DFT results

Calculations on aluminium tantalate (AlTaO4) in C2/m with r²SCAN yield a modulus of rigidity (G) of 88 GPa and a Young's modulus E of 229 GPa.

Calculations on Lu2SiI2 in R-3m with r2SCAN+D4 yield a modulus of rigidity (G) of 16 GPa and a Young's modulus E of 40 GPa.

Calculations on Zr2P3S in P4mm with r2SCAN+rVV10 yield a modulus of rigidity (G) of 77 GPa and a Young's modulus E of 194 GPa.

With r²SCAN, we obtain for Y5GeS4 in I4/m a modulus of rigidity (G) of 56 GPa and a Young's modulus E of 140 GPa.

With r2SCAN+U, we obtain for La3SmCr4O12 in Pm a modulus of rigidity (G) of 100 GPa and a Young's modulus E of 255 GPa.

Calculations on La2H3O in Pn-3m with r2SCAN+rVV10 yield a modulus of rigidity (G) of 43 GPa and a Young's modulus E of 111 GPa.

With r²SCAN, we obtain for Ag2MgSiTe4 in I-42m a modulus of rigidity (G) of 14 GPa and a Young's modulus E of 39 GPa.

Calculations on Fe4Zn in Fmmm with r²SCAN yield a modulus of rigidity (G) of 62 GPa and a Young's modulus E of 164 GPa.

Calculations on Sc5Al2O2 in Imma with r²SCAN yield a modulus of rigidity (G) of 51 GPa and a Young's modulus E of 129 GPa.

Calculations on phenacite-type germanium(IV) nitride with r²SCAN yield a modulus of rigidity (G) of 88 GPa and a Young's modulus E of 230 GPa. Measurements on Ge3N4 (Fd-3m) find a shear modulus of 188 GPa (laser ultrasonics).

With r2SCAN+rVV10, we obtain for magnesium thioaluminate (MgAl2S4) in P-3m1 a modulus of rigidity (G) of 25 GPa and a Young's modulus E of 62 GPa.

With r²SCAN, we obtain for KLiSe in P4/nmm a modulus of rigidity (G) of 16 GPa and a Young's modulus E of 41 GPa.

Calculations on Cu8Ga in I4/mmm with r²SCAN yield a modulus of rigidity (G) of 52 GPa and a Young's modulus E of 141 GPa.

With r²SCAN, we obtain for scheelite-type lutetium orthoarsenate a modulus of rigidity (G) of 84 GPa and a Young's modulus E of 216 GPa.

With r²SCAN, we obtain for antiperovskite Mn3ZnN a modulus of rigidity (G) of 77 GPa and a Young's modulus E of 193 GPa.

With r2SCAN+U, we obtain for CaV3O8 in P21/m a modulus of rigidity (G) of 48 GPa and a Young's modulus E of 120 GPa.